Computed values

Crystal; Symmetry; System; Method; Remark; Result; experimental value
Nb4CN; Cmmm; -; HSE06; -; density of states N(E) averaged over approximately E_F ± 0.2 eV 0.502 states/eV per atom; -
Mn2BaSb2; I4/mmm; ε_[100] = +3%, uniaxial; LDA; not the ground state; "density of states N(E) averaged over approximately E_F ± 0.2 eV 1.046 states/eV per atom; spin polarization near E_F -36.86 %; maximum local spin moment 3.173 μ_B"; unstrained Mn2BaSb2 (tetragonal ThCr2Si2-type, I4/mmm): ordered moment = 3.83 μB (single crystal, for Mn, 6 K, single-crystal neutron diffraction)
Zr4C5; I4/m; keeping the Ti4C5 lattice; LDA; -; density of states N(E) averaged over approximately E_F ± 0.2 eV 0.336 states/eV per atom; -
MgNi2Zn3; P6/mmm; on the lattice of MgPd2Zn3; PBEsol; -; "density of states N(E) averaged over approximately E_F ± 0.2 eV 0.460 states/eV per atom; maximum local spin moment 0.000 μ_B"; -